Computed values

Co<sub>4</sub>V<sub>3</sub>TaGe<sub>4</sub> [#9] | DFT-r2SCAN | formation energy from the elements -0.27 eV per atom
LaNiO3 [R-3c], -1.2% uniaxial strain along [1-100] | PBEsol+DMFT (remark: doubtful: the cells may differ in a second way, such as a distortion that only some of them made, so their differences needn't come from the stated change) | quasiparticle mass enhancement 1/Z 2.638
Fe<sub>4</sub>ReTi [#216] | DFT-r2SCAN | net spin moment 1.72 μB per atom
Ru<sub>3</sub>V<sub>2</sub>Y [#123], at 12 GPa | DFT (LDA) | N(E) within ~0.2 eV of E<sub>F</sub> 0.886 states/eV per atom
AlCrLu<sub>2</sub>O<sub>6</sub> [#123] | DFT-PBEsol (remark: not the ground state) | c<sub>33</sub> 446.1 GPa | c<sub>44</sub> 83.19 GPa | largest local magnetic moment (spin contribution) 2.291 μB | ν<sub>VRH</sub> 0.277 | longitudinal wave velocity of the polycrystalline aggregate 6.537 km s⁻¹ | polycrystalline transverse sound velocity 3.629 km s⁻¹
Au<sub>2</sub>AgCo<sub>3</sub>Sb<sub>6</sub> [#148] | PET-OMat-S (machine-learned potential) | arithmetic mean of the Voigt and Reuss shear moduli 32.65 GPa | VRH-averaged elastic modulus E 87.54 GPa | c<sub>11</sub> 139.8 GPa | c<sub>12</sub> 71.93 GPa | c<sub>13</sub> 62.47 GPa | c<sub>33</sub> 150.9 GPa
hexagonal close-packed aluminium, -0.8% uniaxial strain along [0001] | DFT-PBEsol (remark: doubtful: the k-mesh, or the interpolation on it, may be too coarse) | energy relative to the unstrained structure 0.702 meV atom⁻¹ | uniaxial stress (+ tensile, − compressive) -1.494 GPa
Na<sub>2</sub>SiMoN<sub>4</sub> [#82], on the lattice of Na2GeMoN4 | DFT-r2SCAN | effective mass of electrons 1.63 m₀
Mo<sub>2</sub>Ta<sub>3</sub>Nb<sub>4</sub> [#164] | r²SCAN+SOC | atomic volume 17.4 Å³ per atom
Mg2YAsO6 [R3], R3 order with 46% unlike pairs | DFT-HSE06 | theoretical band gap 5.68 eV
beta-elemental tin, +2.4% uniaxial strain along [001] | PBEsol+D3 | theoretical band gap 0.00 eV; vs measured: unstrained Sn (I41/amd): band gap = 0 eV (a metal, no gap)
stannite-type CdCu<sub>2</sub>SiTe<sub>4</sub>, +2.4% biaxial strain in the (110) plane, other dimensions held | DFT-PBEsol | energy relative to the unstrained structure 11.73 meV atom⁻¹ | mean in-plane stress σ<sub>∥</sub> (positive = tensile) 2.779 GPa
strontium superoxide [#10] | r²SCAN+D3(BJ) | formation energy from the elements -1.05 eV per atom
SbGaO3 [Pnma], on the lattice of SbInO3 | DFT-r2SCAN | theoretical direct band gap 2.674 eV
TaCaBa<sub>2</sub>O<sub>6</sub> [#12] | MACE-MPA-0 (machine-learned potential) | formation energy from the elements -2.95 eV per atom
CoCeAs<sub>2</sub> [#129] | PET-OMat-S (machine-learned potential) | c<sub>44</sub> 63.21 GPa | ν<sub>VRH</sub> 0.241 | longitudinal wave velocity of the polycrystalline aggregate 4.547 km s⁻¹ | polycrystalline transverse sound velocity 2.655 km s⁻¹ | Debye temperature Θ<sub>D</sub> from the average sound velocity 328.4 K